Compound & Space group & System & Theory & Remark & Result & measured \\
\hline
TiSn2Se6 & P-3m1 & Sb substituting for Sn, 1 in 8 & LDA & doubtful & total spin moment per cell 0.397 μ_B; largest single-site spin moment (m$_{max}$) 0.034 μ_B & - \\
SiGe & R-3m & (11-20) surface, 9.9 Å film, hydrogen-capped & GGA-PBEsol & doubtful: it includes the strain energy of another functional's geometry & excess energy per unit surface area vs. the bulk and free H$_{2}$ molecules 0.264 J/m^2 & - \\
tetragonal WS$_{3}$ & P4/ncc & 2D sheet, 1L & r²SCAN+D3(BJ) & - & IP 6.0 eV & - \\
cubic RbF & Fm-3m & - & LDA & - & E$_{form}$ -2.8 eV/atom & formation enthalpy = -558 kJ/mol, or -2.89 eV/atom (298 K, thermochemical tables) \\
phenacite-type Ge$_{3}$N$_{4}$ & - & (0001) surface plane, thickness t = 4.7 Å & PBE+D3 & - & IP 5.9 eV & - \\
hexagonal MnMoN$_{2}$ & P6$_{3}$/mmc & (11-20) surface plane, thickness t = 4.2 Å & LDA & - & average DOS within approximately ±0.2 eV of the Fermi level 0.774 states/eV per atom; electron spin polarization in an energy window around E$_{F}$ -1.24 % & - \\
rhombohedral ordered Si$_{0.5}$Ge$_{0.25}$Sn$_{0.25}$ & R3m & (11-20) surface plane, d$_{slab}$ = 4.1 Å, hydrogen termination & GGA-PBEsol & - & centre-to-centre vertical distance between the film's highest and lowest atoms other than hydrogen 2.118 angstrom; shortest distance between non-H atoms 2.383 angstrom & - \\
hexagonal BN & P-6m2 & 2D sheet, N = 3 layers & HSE & - & theoretical lowest direct bandgap 5.899 eV & BN (hexagonal (layered), P63/mmc): smallest direct gap = 6.42 eV (film, 300 K, photocurrent excitation spectroscopy) \\
orthorhombic ordered Ta$_{0.25}$Nb$_{0.75}$C & Pmm2 & vanadium substituting for Ta, on 1 of 4 sublattice sites & r²SCAN & doubtful: it includes the strain energy of another functional's geometry & energy of substitution 0.6 eV & - \\
In4AlP5 & Cm & As substituting for P (site 1 of 5), 1 in 15 & LAK & - & theoretical maximum gap around the Fermi energy 1.665 eV; theoretical energy separation between the highest filled and lowest empty states 1.665 eV & Al0.2In0.8P (P63mc): band gap = 1.8 eV (nanostructure, 300 K, broad cathodoluminescence peak assigned to the shell) \\
monoclinic HfS$_{3}$ & P2$_{1}$/m & - & HSE06@PBE & - & theoretical lowest direct bandgap 2.055 eV & HfS3 (monoclinic ZrSe3-type, P21/m): smallest direct gap = 2.3 eV (nanostructure, UV-vis-NIR absorption) \\
trigonal MgZn$_{5}$S$_{3}$Te$_{3}$ & P31m & - & r²SCAN & doubtful & static dielectric constant κ 10 & - \\
Ni & Fm-3m & (001) surface, 10.6 Å film & GGA-PBEsol & - & electron spin polarization in an energy window around E$_{F}$ -81.77 %; largest single-site spin moment (m$_{max}$) 0.728 μ_B & - \\
trigonal SnGe$_{2}$SeTe$_{2}$ & P3m1 & (11-20) surface plane, thickness t = 6.3 Å & GGA-PBEsol & - & electron affinity (EA) 4.3 eV & - \\
delta-GaSe & P63mc & sheet, 3 layers & HSE06@PBE & - & electron affinity (EA) 3.7 eV & GaSe (phase not stated): electron affinity = 3.35 eV \\
monoclinic In$_{2}$GeSiO$_{7}$ & Cm & Mg substituting for In, 25% Mg doping & GGA-PBEsol & - & total spin moment per cell 1 μ_B; largest single-site spin moment (m$_{max}$) 0.174 μ_B & - \\
rutile VO2 & P42/mnm & (100) surface, 9.1 Å film & r²SCAN+rVV10 & - & average DOS within approximately ±0.2 eV of the Fermi level 0.323 states/eV per atom; electron spin polarization in an energy window around E$_{F}$ 100 % & - \\
monoclinic ordered Sn$_{0.1}$Si$_{0.4}$Ge$_{0.5}$ & Cm & Bi substituting for Si (site 4 of 4), on 1 of 12 sublattice sites & optB88-vdW & doubtful: it includes the strain energy of another functional's geometry & energy of substitution 1.1 eV & - \\
cubic PdSe$_{2}$ & - & - & rev-vdW-DF2 & - & average DOS within approximately ±0.4 eV of the Fermi level 0.573 states/eV per atom & - \\
monoclinic Li$_{4}$Pt$_{3}$Pd$_{3}$B$_{2}$ & P2$_{1}$ & neutral antisite Li on the Pt sublattice (site 1 of 3), pure-element reservoirs, 24-atom supercell & LDA & doubtful: it includes the strain energy of another functional's geometry & formation energy E$_{f}$ 0.3 eV & - \\
tetragonal ordered Hf$_{0.5}$Ti$_{0.5}$O$_{2}$ & I4$_{1}$/amd & - & GGA-PBEsol & - & average electronic part of the relative permittivity 5.019 & - \\
3R-MoS2 & R3m & - & r²SCAN+D3(BJ)-ATM & - & mean atomic volume 18 Å3/atom & volume = 17.61 Å³/atom (diffraction) \\
hexagonal ordered Ge$_{0.75}$Si$_{0.25}$ & P6$_{3}$mc & P substituting for Ge (next to 4 Ge), on 1 of 24 sublattice sites & WC & doubtful & total spin moment per cell 0.001 μ_B; largest single-site spin moment (m$_{max}$) 0.000 μ_B & - \\
tetragonal ordered Hf$_{0.5}$Zr$_{0.5}$O$_{2}$ & I4$_{1}$/a & - & HSE06@PBE & - & theoretical maximum gap around the Fermi energy 6.266 eV; theoretical energy separation between the highest filled and lowest empty states 6.266 eV & - \\